DFT results

[PET-OMAD-S (machine-learned potential)] NiAs-type PtBi (space group P63/mmc) (remark: without LO-TO splitting): highest-frequency Γ mode without LO–TO splitting = 167 cm-1
[r2SCAN+rVV10] BiSb3Te6 (space group #160), -1.5% biaxial strain in the (0001) plane (remark: doubtful: the gap is so narrow that the bands may be crossed or inverted): calculated minimum direct band gap = 0.099 eV [experiment: unstrained BiSb3Te6 (alloy, R-3m): band gap 0.17 eV (FTIR absorption edge)]
[MACE-MPA-0 (machine-learned potential)] In2GaP2As (space group #44): V/N = 25.6 Å3/atom
[DFT (PBEsol)] VSnSe4, atomically thin sheet, +2% uniaxial strain along a shortest lattice vector, other dimensions held: ⟨d_NN⟩ = 2.527 Å, separation of the outermost nuclei along the surface normal = 3.095 Å, shortest Se–X distance (X in the first shell) = 2.469 Å, longest Se–neighbour distance in the first coordination sphere = 2.719 Å